DFT results

1. SnCdS2 (space group R3m, #160), -0.75% uniaxial strain parallel to [1-100]: PBE0@PBE calculated bandgap energy 1.0 eV
2. BTO (BaTiO3) (space group Amm2, #38): SCAN cell volume per atom 13 A^3/atom; vs measured: volume = 12.85 Å³/atom (diffraction)
3. hexagonal close-packed nickel: PBE N(E) within ~0.2 eV of EF 2.079 states/eV per atom, spin polarization around the Fermi energy -83.31 %, G_VRH 77.65 GPa, polycrystalline Young's modulus (Hill) 205.8 GPa, largest local spin magnetic moment μ_spin 0.623 μB, energy relative to fcc 28.63 meV/atom; vs measured: Ni (Fm-3m): shear modulus = 77 GPa; Ni (fcc, Fm-3m): Young's modulus = 199.5 GPa, ordered moment = 0.6 μB (for Ni, 0 K, neutron diffraction)
4. LaScO3 (space group P3m1): HSE06 calculated lowest direct bandgap 5.366 eV; vs measured: LaScO3 (Pnma): band gap = 6.0 eV (onset of optical conductivity)
5. B20 ruthenium monosilicide: PBE (remark: doubtful: the gap is so narrow that the bands may be inverted) average electron effective mass 1.05 m₀
6. Sn2CSiO8 (space group Cmmm, #65): PBEsol cell volume per atom 11 A^3/atom
7. ordered HgS0.5Se0.5 (space group Cm, #8): PBEsol density ρ 7.805 g/cm3, mean nearest-neighbour distance 2.580 angstrom, length of lattice vector a 15.72 angstrom, cell length b 4.254 angstrom, c-axis length 7.372 angstrom, cell angle beta (conventional cell) 117.9 degrees
8. WTiGe (space group P-62m, #189), at a pressure of 3 GPa: LDA (VWN) N(E) within ~0.2 eV of EF 0.882 states/eV per atom
9. SnSi5 (space group P3m1, #156): PBEsol bulk modulus 79 GPa
10. wurtzite manganese selenide: RPBE (remark: not the ground state) total magnetic moment per atom 2.5 μ_B/atom
11. copper antimony ditelluride (CuSbTe2) (space group P-4m2, #115): HSE06 calculated bandgap energy 0.0 eV
12. ordered Ba0.5Sr0.5ZrO3 (space group Amm2, #38), +1% uniaxial strain parallel to [001]: HSE06@PBE calculated lowest direct bandgap 5.430 eV